Computed values

crystal  space group  experimental value  functional  result
orthorhombic Cr₂TiO₅  Cmcm, orthorhombic  -  HSE06  frequency of the highest optical mode at Γ calculated with the HSE06 hybrid functional, neglecting LO–TO splitting 826 cm⁻¹; maximum IR mode intensity calculated with HSE06 2079 km/mol per formula unit; volume-normalized sum of all IR mode intensities calculated with HSE06 100.09 km/mol per Å³; fraction of the total IR intensity in the strongest line (HSE06) 24 %; wavenumber of the most intense infrared band calculated with HSE06 474 cm⁻¹
trigonal NiAsO₃  P-31m, trigonal  -  HSE06  frequency of the highest optical mode at Γ calculated with the HSE06 hybrid functional, neglecting LO–TO splitting 852 cm⁻¹; maximum IR mode intensity calculated with HSE06 1270 km/mol per formula unit; volume-normalized sum of all IR mode intensities calculated with HSE06 47.43 km/mol per Å³; fraction of the total IR intensity in the strongest line (HSE06) 43 %; wavenumber of the most intense infrared band calculated with HSE06 788 cm⁻¹
CuHg2GaS4  I-4  -  HSE06  frequency of the highest optical mode at Γ calculated with the HSE06 hybrid functional, neglecting LO–TO splitting 343 cm⁻¹; maximum IR mode intensity calculated with HSE06 1071 km/mol per formula unit; volume-normalized sum of all IR mode intensities calculated with HSE06 14.33 km/mol per Å³; fraction of the total IR intensity in the strongest line (HSE06) 42 %; wavenumber of the most intense infrared band calculated with HSE06 231 cm⁻¹
tetragonal copper(I) orthovanadate (Cu₃VO₄)  I-42m, tetragonal  -  HSE06  frequency of the highest optical mode at Γ calculated with the HSE06 hybrid functional, neglecting LO–TO splitting 771 cm⁻¹
MgMnO3  R-3  -  HSE06  frequency of the highest optical mode at Γ calculated with the HSE06 hybrid functional, neglecting LO–TO splitting 708 cm⁻¹; HSE06-calculated scattering efficiency S of the strongest Raman band above 50 cm⁻¹ 456.7 10⁻⁹ per cm and steradian; HSE06 Raman efficiency summed over all non-longitudinal modes above 50 cm⁻¹ 1038.1 10⁻⁹ per cm and steradian; area of the dominant Raman line normalised to that of the whole spectrum, from the HSE06 hybrid functional 44 %; position of the strongest Raman peak (HSE06) 708 cm⁻¹
pyrochlore gadolinium stannate  -  highest zone-centre phonon = 741 cm⁻¹ (Raman)  HSE06  frequency of the highest optical mode at Γ calculated with the HSE06 hybrid functional, neglecting LO–TO splitting 744 cm⁻¹; HSE06-calculated scattering efficiency S of the strongest Raman band above 50 cm⁻¹ 89.4 10⁻⁹ per cm and steradian; HSE06 Raman efficiency summed over all non-longitudinal modes above 50 cm⁻¹ 237.0 10⁻⁹ per cm and steradian; area of the dominant Raman line normalised to that of the whole spectrum, from the HSE06 hybrid functional 38 %
rhombohedral Li₂BiCo₃O₈  R-3m, rhombohedral  -  HSE06  frequency of the highest optical mode at Γ calculated with the HSE06 hybrid functional, neglecting LO–TO splitting 664 cm⁻¹; maximum IR mode intensity calculated with HSE06 1315 km/mol per formula unit; volume-normalized sum of all IR mode intensities calculated with HSE06 47.43 km/mol per Å³; fraction of the total IR intensity in the strongest line (HSE06) 20 %
orthorhombic potassium tetrafluorocuprate(II) (K₂CuF₄)  Cmce, orthorhombic  -  HSE06  frequency of the highest optical mode at Γ calculated with the HSE06 hybrid functional, neglecting LO–TO splitting 506 cm⁻¹; maximum IR mode intensity calculated with HSE06 269 km/mol per formula unit; volume-normalized sum of all IR mode intensities calculated with HSE06 10.65 km/mol per Å³; fraction of the total IR intensity in the strongest line (HSE06) 23 %; wavenumber of the most intense infrared band calculated with HSE06 411 cm⁻¹
tetragonal NaAlSnSe₄  I-4, tetragonal  -  HSE06  frequency of the highest optical mode at Γ calculated with the HSE06 hybrid functional, neglecting LO–TO splitting 379 cm⁻¹; HSE06-calculated scattering efficiency S of the strongest Raman band above 50 cm⁻¹ 942.1 10⁻⁹ per cm and steradian; HSE06 Raman efficiency summed over all non-longitudinal modes above 50 cm⁻¹ 3714.0 10⁻⁹ per cm and steradian; area of the dominant Raman line normalised to that of the whole spectrum, from the HSE06 hybrid functional 25 %; position of the strongest Raman peak (HSE06) 159 cm⁻¹
orthorhombic Sr₃Cu₂O₅  Immm, orthorhombic  -  HSE06  frequency of the highest optical mode at Γ calculated with the HSE06 hybrid functional, neglecting LO–TO splitting 562 cm⁻¹; HSE06-calculated scattering efficiency S of the strongest Raman band above 50 cm⁻¹ 254.1 10⁻⁹ per cm and steradian; HSE06 Raman efficiency summed over all non-longitudinal modes above 50 cm⁻¹ 436.5 10⁻⁹ per cm and steradian; area of the dominant Raman line normalised to that of the whole spectrum, from the HSE06 hybrid functional 58 %; position of the strongest Raman peak (HSE06) 522 cm⁻¹
triclinic Cu₂Co(AsO₄)₂  P-1, triclinic  -  HSE06  frequency of the highest optical mode at Γ calculated with the HSE06 hybrid functional, neglecting LO–TO splitting 895 cm⁻¹; maximum IR mode intensity calculated with HSE06 1498 km/mol per formula unit; volume-normalized sum of all IR mode intensities calculated with HSE06 43.46 km/mol per Å³; fraction of the total IR intensity in the strongest line (HSE06) 22 %; wavenumber of the most intense infrared band calculated with HSE06 746 cm⁻¹
trigonal BiMn₂O₆  P-31m, trigonal  -  HSE06  frequency of the highest optical mode at Γ calculated with the HSE06 hybrid functional, neglecting LO–TO splitting 722 cm⁻¹; maximum IR mode intensity calculated with HSE06 5036 km/mol per formula unit; volume-normalized sum of all IR mode intensities calculated with HSE06 113.92 km/mol per Å³; fraction of the total IR intensity in the strongest line (HSE06) 45 %; wavenumber of the most intense infrared band calculated with HSE06 479 cm⁻¹
RbSr2BiO5  Immm  -  HSE06  frequency of the highest optical mode at Γ calculated with the HSE06 hybrid functional, neglecting LO–TO splitting 612 cm⁻¹; maximum IR mode intensity calculated with HSE06 1248 km/mol per formula unit; volume-normalized sum of all IR mode intensities calculated with HSE06 36.77 km/mol per Å³; fraction of the total IR intensity in the strongest line (HSE06) 22 %; wavenumber of the most intense infrared band calculated with HSE06 219 cm⁻¹
orthorhombic Ag₂SnTeS₂  Cmc2₁, orthorhombic  -  HSE06+D3  frequency of the highest optical mode at Γ calculated with the HSE06 hybrid functional, neglecting LO–TO splitting 380 cm⁻¹; fraction of the total IR intensity in the strongest line (HSE06) 26 %; maximum IR mode intensity calculated with HSE06 288 km/mol per formula unit; volume-normalized sum of all IR mode intensities calculated with HSE06 7.01 km/mol per Å³; wavenumber of the most intense infrared band calculated with HSE06 380 cm⁻¹
rhombohedral RbKSn₂O₃  R-3m, rhombohedral  -  HSE06  frequency of the highest optical mode at Γ calculated with the HSE06 hybrid functional, neglecting LO–TO splitting 714 cm⁻¹
monoclinic NiMnO₂F₂  P2/c, monoclinic  -  HSE06  frequency of the highest optical mode at Γ calculated with the HSE06 hybrid functional, neglecting LO–TO splitting 738 cm⁻¹; maximum IR mode intensity calculated with HSE06 1485 km/mol per formula unit; volume-normalized sum of all IR mode intensities calculated with HSE06 55.08 km/mol per Å³; fraction of the total IR intensity in the strongest line (HSE06) 44 %; wavenumber of the most intense infrared band calculated with HSE06 556 cm⁻¹